## (100)-oriented LuInF$_{6}$ surface (Pmn2$_{1}$)
r2SCAN results
E$_{surf}$: 0.46 J m-2

## FeCo2Ni2 (P-4m2)
r2SCAN results
net spin moment: 1.60 μB/atom

## Nb$_{5}$Ge$_{3}$ (P6$_{3}$/mcm), He$_\text{i}$ defect
r2SCAN results
single-atom helium binding energy in the host: -1.90 eV
change in cell volume induced by one extra helium atom: 3.7 Å³
total magnetic moment of the cell with one extra He atom relative to the pristine cell: 0.00 Bohr magnetons

## Ti30N31 (P3m1)
r2SCAN results
ΔE$_{f}$: -1.89 eV/atom

## RbNi$_{12}$CuZn$_{9}$Sb$_{2}$ (P4/mmm)
r2SCAN results
calculated band gap: 0.00 eV

## MoIn31Sn15SbTe16 (P1)
r2SCAN+rVV10 results
shear elastic modulus: 16 GPa
Young's modulus E: 41 GPa

## Sr$_{5}$Bi$_{3}$O$_{12}$ (P$\bar{1}$)
r2SCAN results
ρ: 6.75 g/cm³
energy above the convex hull of competing phases: 8 meV/atom
cohesive energy: 4.64 eV/atom
total DOS at the Fermi energy: 0.14 per eV per atom

## SrCa2SbI3 (P4/mmm)
HSE06 results
calculated lowest direct bandgap: 1.85 eV

## Ti$_{2}$GeO$_{6}$ (Ibam)
r2SCAN results
ρ: 2.83 g/cm³
energy above the convex hull of competing phases: 119 meV/atom
cohesive energy: 6.07 eV/atom

## GdFeSb$_{17}$As$_{5}$S$_{36}$ (P1)
r2SCAN+rVV10 results
remark: the magnetic order is undecided
site magnetic moment (max.): 6.97 Bohr magnetons
J$_{s}$: 0.02 T
ferromagnetic stabilization energy relative to the lowest competing magnetic order: -5 meV per magnetic atom

## U$_{4}$Tc$_{7}$Ge$_{6}$ (Im$\bar{3}$m)
r2SCAN results
ΔE$_{f}$: -0.48 eV/atom

## HfRh (Cmcm)
r2SCAN results
average volume per atom: 17.5 A^3/atom
lab value: HfRh (Pm-3m): volume 16.80 Å³/atom (diffraction)